Ag$_{2}$Bi$_{2}$S$_{3}$Se$_{3}$Sr$_{2}$ in Pm, 1 + 1 superlattice by SevenNet-0+D3(BJ) (machine-learned potential) => cell volume per atom 25.2 Å3/atom
Ni2BC in Amm2, 1 + 1 superlattice by r2SCAN => bulk modulus B$_{0}$ 256 GPa
SSeSnZn in P3m1 by M06-HF => calculated E$_{gap}$ 5.73 eV
Ir4CoPtNi2 in P-4m2, 2 + 2 superlattice by HSE06 => calculated E$_{gap}$ 0.00 eV
FeNiGe2 in P6/mmm, 2 + 2 superlattice by PBEsol => DOS near E$_{F}$ (about ±0.4 eV) 0.666 states/eV per atom, spin polarization near E$_{F}$ -34.43 %, largest local magnetic moment (spin contribution) 1.340 μB
GaIn$_{3}$S$_{2}$SeTe in Pm, 3 + 3 superlattice by PBEsol => effective mass of electrons 0.26 m₀
AlGaSe3 in Pmm2, 2 + 2 superlattice by HSE06 => cell volume per atom 25.6 Å3/atom
Co$_{2}$Ir$_{2}$Rh in P4/m, 1 + 1 superlattice by WC => magnetization M 0.58 μB per atom
cadmium germanium nitride in I$\bar{4}$2d by r2SCAN (remark: doubtful) => directionally averaged hole effective mass (harmonic mean) 0.332 m₀
bct tin in I4/mmm by WC => cell volume per atom 27.1 Å3/atom [observed: volume = 29.51 Å³/atom (diffraction)]
Br$_{2}$Cl$_{4}$CsRb in R$\bar{3}$m, 2 + 2 superlattice by r2SCAN (remark: doubtful) => directionally averaged hole effective mass (harmonic mean) 2.215 m₀
Cr2Ru5Rh5 in Pmmm, 1 + 1 superlattice by PBEsol => heat of formation 0.04 eV atom⁻¹
Al2TeSSe in Cc by PET-OMAD-S (machine-learned potential) => cell volume per atom 28.0 Å3/atom
rock-salt indium monoselenide by rSCAN => DOS near E$_{F}$ (about ±0.4 eV) 0.435 states/eV per atom
NiAs-type aluminum arsenide in P6$_{3}$/mmc by PET-MAD-S 1.6 (machine-learned potential) => cell volume per atom 18.2 Å3/atom [observed: AlAs (F-43m): volume = 22.67 Å³/atom (diffraction)]
LiCuSiS3 in P1, 2 + 2 superlattice by LDA (remark: doubtful: it includes the strain energy of another functional's geometry) => heat of formation -0.86 eV atom⁻¹